Formula	Symmetry	Case	Theory	Remark	Result	experimental value
Ba4AsSe2Br	P2/m	-	r²SCAN	-	enthalpy of formation -2.14 eV atom⁻¹	-
FeNi4	Immm	-	HSE	-	enthalpy of formation -0.14 eV atom⁻¹	-
BaPt2Cu4	I4/mmm	-	GGA-PBEsol	-	enthalpy of formation -0.16 eV atom⁻¹	-
AgInSe2	R-3m	+1.5% uniaxial strain along [1-100]	GGA-PBEsol	without LO-TO splitting	highest phonon wavenumber at q = 0 (without LO–TO splitting) 162 cm^-1	unstrained AgInSe2 (I-42d): highest zone-centre phonon 219 cm⁻¹ (single crystal, polarised far-infrared reflectivity at room temperature)
LuSbO4	P2/c	-	GGA-PBEsol	-	K0 103 GPa	-
Ba3SrTaNbSe9	P3m1	-	TASK	-	calculated minimum direct band gap 0.770 eV	-
In2SeS	P2/m	-	GGA-PBEsol	doubtful: it relaxed to a cell whose proportions differ from the given one's by over 8%	εs 22.0	-
CaZnAg4	F-43m	-	GGA-PBEsol	-	enthalpy of formation -0.11 eV atom⁻¹	-
Ni4AuGa3	P4/mmm	-	GGA-PBEsol	-	electrical resistivity at 300 K 16.7 μΩ cm	-
Cd4HgO5	I4/m	-	MACE-MPA-0 (machine-learned potential)	-	enthalpy of formation -0.97 eV atom⁻¹	-
TiTaPtAl5	P4/mmm	-	PBEsol+DMFT	-	largest paramagnetic-state d-shell local moment at long times 0.392 Bohr magnetons; largest instantaneous d-shell magnetic moment 1.645 Bohr magnetons; quasiparticle mass renormalization 1.153	-
Bi2ScAlO6	R3	-	MS1	-	enthalpy of formation -2.27 eV atom⁻¹	-
scheelite LuNbO4	I41/a	-	GGA-PBEsol	-	hole conductivity effective mass (directional harmonic mean) 1.920 m_e; Γ-point frequency of the computational cell's topmost phonon branch 782.0 cm^-1	-
ZrSiO4	I-4m2	-	rMS-RPBEl	-	atomic volume 23.7 Å³/atom	ZrSiO4 (I41/amd): volume 10.95 Å³/atom (diffraction)
AuAsTe4	C2/m	+1.5% uniaxial strain along [100], other dimensions held	GGA-PBEsol	without LO-TO splitting	highest phonon wavenumber at q = 0 (without LO–TO splitting) 153 cm^-1	-
CsZnBiF6	P312	-	GW (G0W0@HSE06)	-	calculated minimum direct band gap 8.177 eV	-